DFT results

When GaAs (phase not stated) is measured, the ionisation energy is 5.47 eV (photothreshold). We ran HSE06@PBE on a (11-20)-oriented surface of 2H-GaAs (12.0-Å-thick slab) and found that its VBM depth below vacuum is 5.4 eV. We ran GGA-PBEsol on a (110)-oriented surface of zinc blende SnC (H-terminated 8.9 Å slab) and found that its VBM depth below vacuum is 4.5 eV. We ran r²SCAN+D3(BJ) on a sheet of Bi3SbSe3Te3 (Cm, #8) (2-layer) (remark: doubtful) and found that its VBM depth below vacuum is 5.3 eV. We ran vdW-DF-C09 on a sheet of MoWS4 (C2/m) (1 layer) and found that its VBM depth below vacuum is 5.9 eV. As measured, the (110) surface of CdTe (F-43m) has an ionisation energy of 5.8 eV ((110) face). We ran GGA-PBEsol on a (110)-oriented surface of cubic CdTe (9.2-Å-thick slab) and found that its VBM depth below vacuum is 5.3 eV. We ran GGA-PBEsol on a (11-20)-oriented surface of rhombohedral GeTe (16.6-Å-thick slab) and found that its VBM depth below vacuum is 4.7 eV. We ran GGA-PBE on a (010) film of GaAl2As3 (about 12 Å thick ({110} on the underlying cubic axes), with P for the outermost As) and found that its VBM depth below vacuum is 5.3 eV. When a sheet of SnSSe (P63mc) (2 layers) is calculated with PBEsol+D3 (remark: doubtful), the VBM depth below vacuum is 6.3 eV. When a (100)-oriented surface of tetragonal HfO2 (8.9-Å-thick slab) is calculated with optB88-vdW, the VBM depth below vacuum is 5.5 eV. We ran GGA-PBEsol on a (0001)-oriented surface of ilmenite-type ZnTiO3 (R-3, #148) (18.4-Å-thick slab) and found that its VBM depth below vacuum is 6.5 eV. When a sheet of 2H-WTe2 (P6_3/mmc, #194) (2-layer) is calculated with HSE06@PBE, the VBM depth below vacuum is 4.8 eV. We ran revPBE on a (11-20)-oriented surface of ordered ZnS0.75Se0.25 (P3m1, #156) (9.6-Å-thick slab) and found that its VBM depth below vacuum is 5.9 eV. We ran HSE on a (100)-oriented surface of ordered Hf0.5Zr0.5Se2 (I-4m2, #119) (10.5-Å-thick slab) and found that its VBM depth below vacuum is 6.2 eV. When a (010)-oriented surface of ordered Mg0.75Zn0.25O (C2/m, #12) (4.5-Å-thick slab) is calculated with GGA-PBEsol, the VBM depth below vacuum is 4.3 eV. When a sheet of MoSeTe is calculated with GGA-PBEsol (remark: doubtful), the VBM depth below vacuum is 5.5 eV. We ran GGA-PBEsol on a (001)-oriented surface of wulfenite (PbMoO4) (9.0-Å-thick slab) and found that its VBM depth below vacuum is 6.9 eV.